Calculated properties

## wurtzite cadmium telluride, at 0.5 GPa
PET-OMat-S (machine-learned potential) results
atomic volume: 35.8 Å3/atom
experimental value: CdTe (F-43m) at ambient pressure: volume = 34.01 Å³/atom (diffraction)

## monoclinic ordered WS₀.₅Se₁.₅ [C2/m], +3% shear strain between [010] and [100]
GFN1-xTB (tight binding) results
remark: doubtful
effective mass of electrons: 0.61 m0

## orthorhombic ordered Zn₀.₅Cd₀.₅Se₀.₅Te₀.₅ [Pmm2], -1% uniaxial strain along [010]
DFT-PBEsol results
effective mass of electrons: 0.06 m0

## monoclinic ordered Cd₀.₅Hg₀.₅Se [Cm]
MACE-MPA-0+D3(BJ) (machine-learned potential) results
bulk modulus B_0: 43 GPa